Simulation summary

[r2SCAN meta-GGA] Mn5Si3 [P63/mcm], +1.5% biaxial strain in the (0001) plane: cell volume per atom = 11.2 A^3/atom [experiment: unstrained Mn5Si3 (P63/mcm): volume 12.44 Å³/atom (diffraction)]
[rigid-ion Morse (force field)] SnGeO4 [I4_1md, no. 109]: cell volume per atom = 10.7 A^3/atom
[r2SCAN meta-GGA] AgNiSi4 [P4/mmm, no. 123] (remark: doubtful: it includes the strain energy of another functional's geometry): E_form = 0.15 eV/atom
[GFN1-xTB (tight binding)] CdPb3Te4 [I4/mmm, no. 139]: cell volume per atom = 29.9 A^3/atom